Computed values

## Li₂SrSiTe₄ [I4̄2m, No. 121]
DFT-r2SCAN results
formation energy per atom: -1.00 eV atom⁻¹

## PrHg₆ [P4/mmm, No. 123]
DFT-r2SCAN results
remark: 4f levels left out
theoretical energy gap: 0.00 eV

## Zr₃TaC₄ [Pm3̄m, No. 221]
DFT-r2SCAN results
V/N: 12.5 Å³ per atom

## Sb2AsTe [R-3m]
DFT-r2SCAN results
transport spin polarization (negative if minority spins dominate): 0.00 %
minimum plasma energy ħω_p over all directions: 9.31 eV
largest principal plasma frequency: 9.35 eV
ρ0λ: 7.3 10⁻¹⁶ Ω m²
ρλ figure of merit along the optimum axis: 7.3 10⁻¹⁶ Ω m²
(ρλ)_max (worst axis): 7.3 10⁻¹⁶ Ω m²

## KNbWO₆ [Ima2, No. 46]
r2SCAN+rVV10 results
calculated density: 4.86 g/cc
energy above the lowest-energy combination of other phases: 6 meV/atom
E_coh: 6.30 eV atom⁻¹

## cobalt metal (Co) [Fm3̄m, No. 225]
DFT-r2SCAN results
largest local moment: 1.95 Bohr magnetons
saturation magnetisation μ_0M_s: 1.98 T
spin polarization ratio at the Fermi energy (absolute value): 59 %
energy by which FM order is favored over the best competing order: 265 meV per magnetic atom
experiment: saturation magnetisation = 1.759 T (γ); Co (cubic close-packed (fcc), nanocrystalline, Fm-3m): ordered moment = 1.8 μB (film, 21.6 nm, for Co, 300 K, SQUID magnetometry)

## Mg₆SeS₅ [C2/m, No. 12], temperature: 300, grain: 20, mass of: Se, mass: 32.1
Boltzmann equation in r2SCAN, with Se's mass set to 32.1 results
r2SCAN Boltzmann-transport lattice thermal conductivity κ_lat at 300 K, averaged over x, y and z, with the mass of one element artificially changed: 9.50 W/(m·K)
maximum directional κL at 300 K from the r2SCAN phonon Boltzmann transport equation with one element's mass modified: 10.18 W/(m·K)
lowest directional κL at 300 K (r2SCAN, phonon BTE, mass of one element altered): 9.02 W/(m·K)
κL,max/κL,min at 300 K (r²SCAN, BTE, mass of one element modified): 1.13
direction-averaged κL at 300 K without isotope scattering (r2SCAN phonon BTE, modified atomic mass for one element): 9.71 W/(m·K)
r²SCAN BTE mode-averaged phonon linewidth normalized by frequency at 300 K with mass substitution on one element: 1.60 %

## galena (PbS) [Fm-3m], temperature: 300
self-consistent phonons (a learned potential corrected by r2SCAN, on DFT's structure as the potential relaxed it when warm) results
SCPH lowest static phonon frequency of the superlattice at 300 K with an interatomic potential corrected to the r2SCAN level: 27 cm⁻¹
static frequency of the softest cell-doubling mode at 300 K (SCPH, r2SCAN-corrected potential): 40 cm⁻¹
static-limit frequency of the softest q = 0 optical phonon at 300 K from SCPH with a machine-learned force field corrected to r²SCAN: 64 cm⁻¹
static frequency of the lowest zone-center optical phonon, if polar, at 300 K (SCPH, r2SCAN-corrected potential): 64 cm⁻¹
anharmonicity score σ^A with quantum zero-point fluctuations at 300 K from SCPH using an r2SCAN-corrected machine-learned potential: 0.37
SCPH lattice vibrational free energy at 300 K (r2SCAN-corrected machine-learned force field): -62.2 meV/atom

## ScSbTe₃ [R3m, No. 160]
DFT-r2SCAN results
theoretical Kane energy EP of the lowest direct interband transition: 2.67 eV

## CaZn₅ [P6/mmm, No. 191]
DFT-r2SCAN results
V/N: 17.0 Å³ per atom

## RaGe₄O₉ [P321, No. 150]
DFT-HSE06 results
Λ at κ_cum/κL = 0.5 (HSE06 phonon BTE, 300 K): 19.4 nm
four-phonon scattering fraction for heat-carrying phonons at 300 K (BTE, HSE06): 8.3 %

## SrMnO₂Br [Cmcm, No. 63]
r2SCAN+U results
largest local moment: 3.22 Bohr magnetons
saturation magnetisation μ_0M_s: 0.00 T
energy by which FM order is favored over the best competing order: -44 meV per magnetic atom